When BaSrCrTaO6 (F-43m, cubic) is calculated with r²SCAN+rVV10, the mean atomic volume is 12.6 Å³ per atom.

When CsBa7Zr8O24 (Pm-3m, cubic) is calculated with r2SCAN, the mean atomic volume is 15.0 Å³ per atom.

We ran r2SCAN on Ta6Ru6AsTe23 (Cm, monoclinic) and found that its mean atomic volume is 27.8 Å³ per atom.

When CsTi3O6 (Immm) is calculated with r2SCAN, the mean atomic volume is 14.8 Å³ per atom.

We ran r2SCAN on ThAgAsO (P4/nmm, tetragonal) and found that its mean atomic volume is 18.4 Å³ per atom.

We ran r2SCAN on Pr2Ti3O9 (P-3c1, trigonal) and found that its mean atomic volume is 12.3 Å³ per atom.

When Ca9W2O9 (I4/mmm, tetragonal) is calculated with r2SCAN, the mean atomic volume is 14.1 Å³ per atom.

We ran PBEsol on Ta7Nb2Cd3P6S6 (P-62m, hexagonal) and found that its mean atomic volume is 17.7 Å³ per atom.

We ran r2SCAN on Hf3Pd6In (P4/mmm, tetragonal) and found that its mean atomic volume is 17.2 Å³ per atom.

When Sr10Mg21Ge15 (I4/m, tetragonal) is calculated with LDA, the mean atomic volume is 23.1 Å³ per atom.

When Ca5Pt3 (I4/mcm, tetragonal) is calculated with r2SCAN, the mean atomic volume is 24.2 Å³ per atom.

We ran r²SCAN+rVV10 on ZnBe3Se4 (Pmm2) and found that its mean atomic volume is 18.3 Å³ per atom.

We ran r2SCAN on AlTi8Sn7F48 (P4/mmm, tetragonal) and found that its mean atomic volume is 19.0 Å³ per atom.

When BaAgIn4 (Cmcm, orthorhombic) is calculated with r2SCAN, the mean atomic volume is 27.2 Å³ per atom.

In experiments on KGaO2 (Pbca), the volume is 15.07 Å³/atom (diffraction). We ran r²SCAN+rVV10 on KGaO2 (R-3m, rhombohedral) and found that its mean atomic volume is 11.9 Å³ per atom.

As measured, InTaO4 (P2/c) has a volume of 11.98 Å³/atom (diffraction). When InTaO4 (Cmmm, orthorhombic) is calculated with LDA, the mean atomic volume is 12.0 Å³ per atom.